Calculated properties

| formula | space group | case | functional | remark | valence band maximum below the vacuum level [eV] | expt. |
|---|---|---|---|---|---|---|
| ZnO | P42/mnm | (110) surface, 17.6 Å film | DFT-PBEsol | - | 5.97 | ZnO (P63mc): ionisation energy = 7.82 eV (photoemission threshold) |
| ZnSiN2 | R3m | (11-20) surface, 4.6 Å film | PBE0@PBE | - | 6.96 | - |
| NaInS2 | R-3m | (11-20) surface, 5.7 Å film | DFT-PBEsol | - | 4.92 | - |
| alpha-germanium monoselenide | - | two-dimensional (2D) nanosheet, 1 monolayer | DFT (LDA) | - | 4.38 | GeSe (orthorhombic (GeS-type, Pnma)): ionisation energy = 5.47 eV (photoemission) |
| Ruddlesden–Popper TiLaKO4(100) slab | - | 5.7 Å thick | DFT-HSE06 | - | 5.18 | - |
| ZrO2 (zirconium oxide) | - | film with its surfaces parallel to the (100) planes, approximately 7 Å thick | DFT-r2SCAN | - | 6.12 | - |
| BiLaO2I2 | P4mm | two-dimensional (2D) nanosheet, 2L | r2SCAN+rVV10 | doubtful | 6.75 | - |
| In2BAs3(100) slab | Imm2 | 9.8 Å thick | DFT-r2SCAN | - | 5.04 | - |
| In2Y3N5(11-20) slab | R-3m | 6.9 Å thick | DFT-r2SCAN | - | 3.64 | - |
| In3PAsSb | - | (100) film, about 9 Å thick ({100} on the underlying tetragonal axes) | revPBE | - | 4.61 | - |
| 3C-carborundum(110) slab | F-43m | film thickness: 7.8 Å, termination: H | DFT-PBEsol | - | 5.09 | - |
| SnSi3(100) slab | Pmn21 | film thickness: 10.1 Å, termination: H | DFT-PBEsol | - | 4.60 | - |
| cassiterite (stannic oxide) | - | (100) surface, 7.2 Å thick | DFT (LDA) | - | 8.10 | SnO2 (P42/mnm): ionisation energy = 7.9 eV (valence band maximum relative to vacuum) |
| SnSi2 | I-4m2 | (100) surface, 8.3 Å film, hydrogen-capped | RPBE | - | 4.49 | - |
| Zr2Se3S | Cm | two-dimensional (2D) nanosheet, 1 monolayer | DFT (LDA) | - | 5.78 | - |
| ZnCdSSe(11-20) slab | R3m | 8.0 Å thick | DFT-r2SCAN | - | 6.11 | - |